Simulation summary

We ran PBE+rVV10L on Ga2TeSe [P-6m2] (P-6m2 order with 5% unlike pairs) (remark: doubtful: it includes the strain energy of another functional's geometry) and found that its energy relative to the P-6m2 ordering with 30% unlike pairs is -0.014 meV/atom. In experiments on TaAs (I41md), a = 3.437, c = 11.646 Å (tetragonal NbAs-type, 300 K, powder XRD). When TaAs [I4_1md, No. 109] is calculated with r²SCAN, the a-axis lattice constant is 3.444 Å, the c lattice constant is 11.73 Å, the crystallographic density D_x is 12.21 g/cm^3 and the mean NN distance is 2.612 Å.